VZn3Ga3 (space group R-3m) by WC (remark: doubtful: it includes the strain energy of another functional's geometry) => energy of formation -0.12 eV/atom
lonsdaleite silicon, +1% uniaxial strain along [0001], other dimensions held by DFT-PBEsol (remark: without LO-TO splitting) => top optical phonon 500 cm-1; vs experiment: unstrained Si (4-layer polytype, P63/mmc): highest zone-centre phonon = 516 cm⁻¹ (powder, Raman at room temperature)
YSi2TaO8 (space group I-4m2) by evGW0@PBEsol => theoretical smallest direct gap 6.026 eV
SnAuMg4 (space group I422) by hybrid DFT (HSE06) => theoretical band gap 0.00 eV
Ti2CN (space group P3m1) by HISS => volume 9.5 Å³/atom
Hg3Mg3Se5Te (space group P3m1) by DFT-PBEsol => energy of formation -0.68 eV/atom
Fr5HBr4 (space group I4/m) by PET-MAD-S 1.6 (machine-learned potential) => shear modulus (Hill average) 2.53 GPa, Young's modulus (Hill average) 6.94 GPa, elastic constant C11 16.37 GPa, elastic constant C12 4.82 GPa, elastic constant C13 4.67 GPa, elastic constant C33 21.31 GPa
AlScGa6O12 (space group R-3) by DFT-PBEsol => bulk modulus 203 GPa